## Ca3Ir4Ge13 [Pm-3n]
r²SCAN results
volume: 18 Å³/atom

## Rb4Hf5O12 [R-3]
r2SCAN+rVV10 results
formation energy: -3.2 eV/atom

## (02-21) Zr2WOs3 surface [R-3m]
r²SCAN results
surface energy: 2.9 J/m2

## Rh3PdBe3 [I4mm]
r²SCAN results
net magnetic moment: 0.0 μB/atom

## (001) CaTbGe3 surface [P21/m]
r²SCAN results
surface energy: 0.5 J/m2

## Th3PaC4 [R-3m]
r2SCAN+rVV10 results
density: 10.96 g/cm³
energy above competing phases: -3 meV/atom
cohesive energy: 7.57 eV/atom
states at Fermi level: 0.34 per eV per atom

## erbium dichloride (ErCl2) [P63/mmc]
r2SCAN+D4 results
bulk modulus: 25 GPa

## Na2Mg5Al18O32F2 [R-3m]
r²SCAN results
net magnetic moment: 0.0 μB/atom

## magnesium oxide (MgO) [P63/mmc]
r²SCAN results
electronic permittivity: 3.00
lowest optical vibration at Γ: 76 cm⁻¹
highest vibration at Γ, with the longitudinal shift: 720 cm⁻¹
lab value: MgO (rocksalt, Fm-3m): electronic permittivity 2.95 (single crystal, 295 K, infrared reflectance)

## Ba2InSb2F [P42/mcm], elements: metals
r2SCAN+rVV10 results
remark: another defect is cheaper
energy of the cheapest swap of two unlike atoms: 2.80 eV

## CuAlP2Se6 [R3]
r2SCAN+D4 results
net magnetic moment: 0.0 μB/atom

## RbHfAsSe [R3m]
r²SCAN results
bulk modulus: 48 GPa

## Mg2SiSe4 [Pnma], start: r²SCAN
G0W0@r2SCAN results
least direct gap by G0W0 from r2SCAN: 3.85 eV
excess of the least direct gap over the band gap by G0W0 from r2SCAN: 0.00 eV

## FeAlCrO4 [P4122]
r2SCAN+U results
shear modulus: 80 GPa
Young's modulus: 211 GPa

## (110) Na2MgSnSi4O12 surface [C2]
r²SCAN results
remark: may be polar
surface energy: 1.5 J/m2

## Sr2LaN2Cl [P-3m1]
r²SCAN results
density: 4.89 g/cm³
energy above competing phases: 10 meV/atom
cohesive energy: 4.69 eV/atom

## (0001) LiLa2S3 surface [P-3m1]
r²SCAN results
surface energy: 0.3 J/m2

## Sc7Ta2N7 [R3m]
r²SCAN results
volume: 12 Å³/atom

## (001) NbS2Cl2 surface [C2/m]
band alignment in G0W0 (on r2SCAN's bands) results
ionisation energy by G0W0: 6.58 eV
electron affinity by G0W0 at the most stable face: 3.85 eV

## Mg7Sn8GeF48 [R-3]
r²SCAN results
formation energy: -3.1 eV/atom

## sodium orthoborate (Na3BO3) [R-3c]
G0W0@r2SCAN results
calculated band gap by G0W0: 5.95 eV

## sodium nitrate (NaNO3) [Pnma], (011)-oriented surface
r2SCAN+rVV10 results
surface energy: 0.3 J/m2

## ordered Sn0.75Ge0.25O2 [Cmmm]
r²SCAN results
density: 6.78 g/cm³
energy above competing phases: 30 meV/atom
cohesive energy: 4.86 eV/atom

## NbVO5 [Pnma]
r2SCAN+rVV10 results
density: 3.24 g/cm³
cohesive energy: 6.43 eV/atom